Within DFT (LDA), In₃PAsSb (P3m1) is found to have a minimum optical phonon frequency ω_min at the Γ point (imaginary modes negative) of 32.82 1/cm.

Within HSE06@PBE, β-quartz silica is found to have a theoretical smallest valence-to-conduction band gap at the same k-point of 7.727 eV. As measured, SiO2 (P42/mnm) has an optical gap of 8.75 eV (single crystal, 290 K, optical absorption threshold).

BaCaSn₂O₆ (P4/mmm) was studied in DFT-PBEsol, where its compression modulus equals 156 GPa.

Sc₂AlGaO₆ (R3) (+3.6% equibiaxial strain in (0001)) was studied in DFT (LDA), where its hole conductivity effective mass (directional harmonic mean) equals 0.922 m_e.